Simulation summary

Experimentally, CuS (hexagonal, P63/mmc) has a formation enthalpy of -53 kJ/mol. HSE06 predicts that cubic copper sulfide (CuS) [#216] (remark: doubtful: it relaxed to a cell whose proportions differ from the given one's by over 8%) has an enthalpy of formation of -0.1 eV per atom.

r²SCAN predicts that orthorhombic TaAu intermetallic [#67] has an enthalpy of formation of -0.1 eV per atom.

HSE06 gives monoclinic titanium niobium carbide (Ti2NbC2) [#15] (remark: doubtful: it includes the strain energy of another functional's geometry) an enthalpy of formation of -0.8 eV per atom.

WC predicts that AgIn2AlF6 [Fm-3m] (remark: doubtful: it includes the strain energy of another functional's geometry) has an enthalpy of formation of -2.3 eV per atom.

PBEsol+D3(BJ) predicts that rhombohedral cesium rubidium zinc hydride (Cs2RbZn3H9) [#166] (remark: doubtful: it includes the strain energy of another functional's geometry) has an enthalpy of formation of -0.1 eV per atom.

MS-PBEl predicts that cubic VRu2Ga intermetallic [#225] has an enthalpy of formation of -0.6 eV per atom.

rev-vdW-DF2 gives tetragonal barium gallium oxide (Ba3GaO5) [#140] (remark: doubtful: it includes the strain energy of another functional's geometry) an enthalpy of formation of -2.5 eV per atom.

In the lab, BN (P63mc) shows a formation enthalpy of -263.2 kJ/mol (powder, 298.15 K, fluorine bomb calorimetry). vdW-DF-cx predicts that w-BN (remark: doubtful: it includes the strain energy of another functional's geometry) has an enthalpy of formation of -1.4 eV per atom.

HSE06 gives tetragonal lead germanide (PbGe7) [#115] an enthalpy of formation of 0.1 eV per atom.

r²SCAN predicts that In5B2AsSb6 [R3m] has an enthalpy of formation of 0.1 eV per atom.

r2SCAN+D3(BJ)-ATM gives orthorhombic MgO6Si2Zn [#23] (remark: doubtful: it includes the strain energy of another functional's geometry) an enthalpy of formation of -2.7 eV per atom.

AM05 predicts that ScRhZn2Cd2 [Imm2] has an enthalpy of formation of -0.2 eV per atom.

vdW-DF3-opt1 gives rhombohedral hafnium niobium tin sulfide (HfNbSnS6) [#146] an enthalpy of formation of -1.1 eV per atom.

MS-B86bl predicts that monoclinic aluminum bismuth sulfide (AlBiS2) [#13] has an enthalpy of formation of -0.7 eV per atom.

LDA predicts that tetragonal potassium barium strontium antimonide (K2BaSrSb2) [#115] has an enthalpy of formation of -0.8 eV per atom.

LDA gives tetragonal ZrIr2Cu intermetallic [#123] (remark: doubtful: it includes the strain energy of another functional's geometry) an enthalpy of formation of -0.5 eV per atom.

As measured, Pb2O3 (P21/c) has a formation enthalpy of -491.7 kJ/mol (298 K). PBEsol predicts that rhombohedral lead oxide (Pb2O3) [#148] has an enthalpy of formation of -1.0 eV per atom.

r²SCAN predicts that tetragonal lanthanum silver silicide (LaAg4Si2) [#139] has an enthalpy of formation of 0.0 eV per atom.

SOGGA predicts that Ga4AlInN4SbP [Cm] has an enthalpy of formation of -0.2 eV per atom.

r2SCAN+rVV10 gives Mg2ZnN2 [C2/m] an enthalpy of formation of -0.6 eV per atom.

PBEsol predicts that ZrTiSn2C4 [P3m1] has an enthalpy of formation of 0.4 eV per atom.

PET-OMat-S (machine-learned potential) gives rhombohedral barium lithium arsenide (BaLi4As2) [#166] an enthalpy of formation of -0.8 eV per atom.

r²SCAN gives cubic MgAuIn intermetallic [#216] an enthalpy of formation of -0.5 eV per atom.

RPA@r2SCAN gives zinc blende BeSe [#216] an enthalpy of formation of -1.0 eV per atom.